DFT results

| compound | symmetry | case | theory | remark | V/N [Å3/atom] | experimental value |
|---|---|---|---|---|---|---|
| cubic perovskite strontium ferrate(IV) | Pm-3m, No. 221 | alternating spin-up and spin-down (111) planes | DFT-PBEsol | - | 11.0 | - |
| SrPbTi2O6 | P4/mmm, No. 123 | - | DFT-r2SCAN | - | 12.1 | - |
| Hf2ZrSiO8 | Pmm2, No. 25 | - | WC | - | 10.5 | - |
| Cu2CN2 | I4/mmm, No. 139 | (100) plane strained biaxially by -2.25% | MACE-MPA-0 (machine-learned potential) | - | 12.2 | - |
| Ga3P2Sb | I-4m2, No. 119 | (110) plane strained biaxially by -4.5% | PET-MAD-S 1.6+D3(BJ) (machine-learned potential) | - | 21.4 | - |
| Sr2AgCrO4 | P4/mmm, No. 123 | - | DFT-PBEsol | not the ground state | 14.0 | - |
| Pb2SbI | P4/mmm | - | PET-MAD-S 1.6 (machine-learned potential) | - | 35.2 | - |
| Fe2Cu2InAl | P-6m2 | - | DFT-PBE | - | 14.0 | - |
| AgAsSe2 | R-3m, No. 166 | under 1.5 GPa | DFT-r2SCAN | - | 21.0 | AgAsSe2 (R-3m) at ambient pressure: volume = 22.54 Å³/atom (diffraction) |
| zinc-blende ZnS | F-43m | - | PET-OMAD-S+D3(BJ) (machine-learned potential) | - | 18.7 | volume = 19.84 Å³/atom (diffraction) |
| MnCu5 | P2/m, No. 10 | +1.5% [001] uniaxial strain | DFT-PBE | - | 12.4 | - |
| CdZn3S4 | P3m1 | - | DFT-PBE | - | 21.6 | - |
| RuCo2NiSi4 | R-3m, No. 166 | -1.2% [11-20] uniaxial strain | DFT-PBE | - | 11.4 | - |
| SrZrO3 (strontium zirconate) | P4mm, No. 99 | - | DFT-PBE | - | 14.5 | SrZrO3 (Pnma): volume = 13.79 Å³/atom (diffraction) |
| Ti4C3N | Pm-3m, No. 221 | (001) plane strained biaxially by +1.6% | DFT-PBEsol | - | 10.0 | - |
| YGaAlN3 | P3m1, No. 156 | - | PET-OMAD-S+D3(BJ) (machine-learned potential) | - | 12.9 | - |
| ZrAg5 | F-43m, No. 216 | - | DFT-PBE | - | 18.9 | - |
| Pd2Ni2GeSi3 | Pm, No. 6 | (010) plane strained biaxially by +1.5% | DFT-r2SCAN | - | 13.9 | - |
| WN | P63/mmc | - | DFT-PBE | - | 10.2 | WN (P-6m2): volume = 10.23 Å³/atom (diffraction) |
| TaV2MoCN3 | P3m1, No. 156 | (0001) plane strained biaxially by -1.2% | MACE-MPA-0 (machine-learned potential) | - | 9.7 | - |
| ZnCd3O4 | P-43m | +1% biaxial strain in the (111) plane | PET-OMat-S (machine-learned potential) | - | 15.9 | - |
| CoPd6Si | P4/mmm, No. 123 | - | SevenNet-0 (machine-learned potential) | - | 14.7 | - |
| Ga3AlIn2N6 | P31m, No. 157 | -1.5% [1-100] uniaxial strain | DFT-r2SCAN | - | 12.4 | - |
| Ba2FeTaO6 (barium iron tantalate) | P4/mmm, No. 123 | - | PET-OMat-S (machine-learned potential) | not the ground state | 13.9 | - |
| Ag2AlInTe4 | I-4 | - | DFT-PBEsol | - | 31.3 | - |
| SiO2 | C2 | +1.5% biaxial strain in the (001) plane | DFT-PBE | - | 17.8 | unstrained SiO2 (P3221): volume = 12.54 Å³/atom (diffraction) |
| BeZn3Te4 | Cm, No. 8 | +1% [001] uniaxial strain | MACE-MPA-0 (machine-learned potential) | - | 28.1 | - |
| TaV2ReS8 | P2/m, No. 10 | - | r2SCAN+D3(BJ) | - | 18.0 | - |
| Li2TaNbO6 | R3 | -1.5% biaxial strain in the (0001) plane | PET-OMat-S+D3(BJ) (machine-learned potential) | - | 10.9 | - |
| Sn2GeC | P-4m2, No. 115 | (001) plane strained biaxially by -1% | DFT-PBEsol | - | 21.4 | - |
| Ba3HfZr2O9 | P4/mmm, No. 123 | - | SevenNet-l3i5 (machine-learned potential) | - | 15.2 | - |
| In3AlP2As2 | Pmm2, No. 25 | - | LAK | - | 26.6 | - |